Computed values

formula, symmetry, case, method, remark, result, experiment
α′-gallium(III) sulfide, "Cc, monoclinic", -, HSE06 hybrid DFT, -, volume 22 Å³ per atom, "volume = 21.34 Å³/atom (294 K, diffraction)"
BaYSb, "I4/mmm, tetragonal", -, LAK, -, density of states N(E) averaged over approximately E_F ± 0.2 eV 1.284 states/eV per atom, -
LuGe3O6H3, R3m, -, r2SCAN meta-GGA, -, density ρ 4.338 g cm⁻³; average nearest-neighbor distance ⟨d_NN⟩ 1.410 Å; cell parameter a 11.64 Å; cell length c 4.812 Å; mean bond length between the Lu site and its 6 nearest neighbours 2.244 Å, -
Ti3Nb4N7, "R-3m, rhombohedral", -, optB88-vdW, doubtful: it includes the strain energy of another functional's geometry, formation energy per atom -1.7 eV atom⁻¹, -
PtSeS, Pm, Pm order with 50% unlike pairs, TM, doubtful: it includes the strain energy of another functional's geometry, ΔE relative to the P2/m ordered structure (67% unlike pairs) 4.192 meV per atom, -
Ca2NiAu3Ga4, P-4m2, -, WC, doubtful: it includes the strain energy of another functional's geometry, formation energy per atom -0.5 eV atom⁻¹, -
InAl4NSb4, "R3m, rhombohedral", -, r2SCAN meta-GGA, -, calculated band-gap energy 0.0 eV, -
Rb3NiO2, "P4_2/mnm, tetragonal", spins alternating (001) planes, MS-B86bl, -, largest atomic spin magnetic moment 0.826 μ_B, -
La4Ag3Au, "P4/mmm, tetragonal", -, LAK, -, density of states N(E) averaged over approximately E_F ± 0.2 eV 0.959 states/eV per atom, -
ordered BaZn3.5Cd0.5, "P-4m2, tetragonal", -, PET-OMat-S (machine-learned potential), doubtful: it relaxed to a cell whose proportions differ from the given one's by over 8%, "C44 20.59 GPa; VRH Poisson's ratio 0.341; longitudinal acoustic velocity (polycrystalline average) 3.066 km/s; speed of sound (shear waves, polycrystal) 1.505 km/s; Debye temperature from elastic constants 175.4 K", -
CsK2RhO2, "I4/mmm, tetragonal", +3% biaxial strain in the (001) plane, PET-OMat-S+D3(BJ) (machine-learned potential), -, volume 24 Å³ per atom, -
Nb3WPt4Si4, "Pm, monoclinic", -, MS0, -, calculated band-gap energy 0.0 eV, -
Sr2IrPt3Al4, "P-4m2, tetragonal", -, r2SCAN meta-GGA, -, bulk modulus 111 GPa, -
Al3CoNi, "P3m1, trigonal", -, PET-OMat-S (machine-learned potential), -, formation energy per atom -0.5 eV atom⁻¹, -
CaCu2O3, Pmmn, +0.5% biaxial strain in the (001) plane, r2SCAN meta-GGA, -, volume 12 Å³ per atom, -
Li2TaO3, "C2/m, monoclinic", C2/m order, HSE06 hybrid DFT, -, calculated band-gap energy 1.5 eV, -